Pb$_4$SnSSe$_4$ (010) (C2/m), 8.5-Å-thick slab
functional: HISS
E$_{vac}$ − E$_{VBM}$: 4.91 eV

CuAl4 (R-3m), (0001) surface, 11.1 Å film
functional: PET-OMAD-S (machine-learned potential)
surface energy per unit area: 0.86 J/m²

La2BiO2 (I4/mmm), H substituting for O, 1 in 10
functional: GGA-PBEsol
ΔE$_{sub}$: 4.32 eV

NdIrInAlGa$_3$ (Fmmm)
functional: r²SCAN
remark: not the ground state
total magnetic moment per atom: 0.46 μB per atom

Mg$_3$ZrCu$_4$ (10-10) (R-3m), 6.4-Å-thick slab
functional: HSE
electronic density of states near the Fermi level (within about 0.2 eV): 0.395 states/eV per atom

AgAlSe$_2$ (P-4m2), neutral Se-site vacancy, supercell of 32 atoms
functional: HSE
theoretical largest eigenvalue gap in the neighborhood of the Fermi level: 1.587 eV
theoretical E$_{LUMO}$ − E$_{HOMO}$: 1.587 eV
expt.: undoped AgAlSe2 (I-42d): band gap 2.5 eV

Zr2RuGe2 (P4/mbm), (100) surface, 12.9 Å film
functional: PET-MAD-S 1.6 (machine-learned potential)
surface energy per unit area: 2.09 J/m²

TiTa2WN4 (P3m1)
functional: r²SCAN
a-axis length: 2.903 Å
length of lattice vector c: 11.36 Å
density: 13.02 g/cc
avg. NN distance r$_{NN}$: 2.173 Å
shortest interatomic distance d$_{min}$: 2.140 Å

Li$_2$O (001) (P4$_2$/mnm), 10.7-Å-thick slab
functional: EV93
E$_{vac}$ − E$_{VBM}$: 4.51 eV

La$_6$In$_2$CO (Fm-3m), Sc substitutional on In, 1 of 8 replaced
functional: r²SCAN
electronic density of states near the Fermi level (within about 0.4 eV): 0.660 states/eV per atom

Ti$_3$Pt$_2$NiGe$_3$ (P3m1)
functional: HSE
theoretical energy gap: 1.19 eV

Pt2Zn3Sn2 (P63/mmc), Al substituting for Zn (9-fold site), 1 in 18
functional: GGA-PBEsol
electronic density of states near the Fermi level (within about 0.4 eV): 0.260 states/eV per atom

MoSi2-type Ti2Pd (I4/mmm), Nb substituting for Ti, 1 in 18
functional: HSE
ΔE$_{sub}$: 0.52 eV

CoAl$_5$ (11-20) (P-3m1), 8.4-Å-thick slab
functional: optB88-vdW
theoretical energy gap: 0.00 eV

Mg8Au3Sn2 (Cmmm), (010) surface, 20.5 Å film
functional: r²SCAN
avg. NN distance r$_{NN}$: 2.800 Å
film thickness (nucleus to nucleus): 20.53 Å
shortest interatomic distance d$_{min}$: 2.691 Å

BaCdP$_2$O$_7$ (P-1), S substitutional on O (site 2 of 7), 1 of 28 replaced
functional: BEEF-vdW
theoretical largest eigenvalue gap in the neighborhood of the Fermi level: 3.722 eV
theoretical E$_{LUMO}$ − E$_{HOMO}$: 3.722 eV

TiCoSn (P6$_3$/mmc)
functional: MACE-MPA-0 (machine-learned potential)
Hill shear modulus: 33.57 GPa
E$_{Hill}$: 93.70 GPa
C$_{11}$: 224.5 GPa
C$_{12}$: 190.1 GPa
C$_{13}$: 86.99 GPa
C$_{33}$: 202.3 GPa

Y$_3$NiCu$_2$Al$_3$ (P-62m)
functional: GGA-PBEsol
average volume per atom: 18.3 Å^3/atom

alpha-CdP$_2$
functional: HSE
theoretical largest eigenvalue gap in the neighborhood of the Fermi level: 2.106 eV
theoretical E$_{LUMO}$ − E$_{HOMO}$: 2.106 eV
expt.: CdP2 (P43212): band gap 2.02 eV (single crystal, 293 K)

Ga3Al2P2As3 (C2)
functional: r²SCAN
formation enthalpy: -0.56 eV per atom

V$_8$N (100) (P4$_2$/mnm), 8.6-Å-thick slab
functional: HISS
theoretical energy gap: 0.00 eV

CrRh$_3$ (11-20) (P-6m2), 8.0-Å-thick slab
functional: r²SCAN
avg. NN distance r$_{NN}$: 2.445 Å
film thickness (nucleus to nucleus): 6.524 Å
shortest interatomic distance d$_{min}$: 2.290 Å

SrAg2GeSi (I4mm), (100) surface, 6.6 Å film
functional: r2SCAN+rVV10
work function Φ: 3.90 eV

Ga4AlPSb4 (Cm)
functional: r²SCAN
a-axis length: 7.367 Å
lattice constant b: 4.256 Å
length of lattice vector c: 17.55 Å
density: 5.022 g/cc
avg. NN distance r$_{NN}$: 2.566 Å
average distance from P to its 4 nearest neighbors: 2.497 Å

CoNiInSb (P21)
functional: GGA-PBEsol
average volume per atom: 15.5 Å^3/atom

CuGaAl (100) (P4/nmm), 16.3-Å-thick slab
functional: LDA
electronic density of states near the Fermi level (within about 0.2 eV): 0.349 states/eV per atom

MgScRhPt (F-43m), neutral Sc antisite on the Rh site, supercell of 32 atoms
functional: r²SCAN
electronic density of states near the Fermi level (within about 0.4 eV): 0.380 states/eV per atom

TiNbMnRu, film with its surfaces parallel to the (110) planes, thickness t ≈ 9 Å
functional: GGA-PBEsol
electronic density of states near the Fermi level (within about 0.2 eV): 0.872 states/eV per atom

Cs2Se2O5 (P1), Sb substituting for Se (6-fold site), 1 in 6
functional: HSE
theoretical largest eigenvalue gap in the neighborhood of the Fermi level: 2.335 eV
theoretical E$_{LUMO}$ − E$_{HOMO}$: 1.983 eV
cell spin magnetic moment: 1 Bohr magnetons
maximum local spin moment: 0.293 Bohr magnetons

Sc3Ru2Ir (P-3m1)
functional: PET-OMat-S (machine-learned potential)
incompressibility: 150 GPa

TiNbAlN (P-6m2), neutral Al-site vacancy (next to 6 Al and 6 Nb), pure-element reservoirs, 32-atom supercell
functional: r²SCAN
defect formation enthalpy ΔH$_f$: 3.09 eV

MgY2MnB (P4/mmm)
functional: SCAN+rVV10
remark: doubtful: the average over energy may be far from the value at the Fermi level itself, and can even change the other way
electronic density of states near the Fermi level (within about 0.4 eV): 0.465 states/eV per atom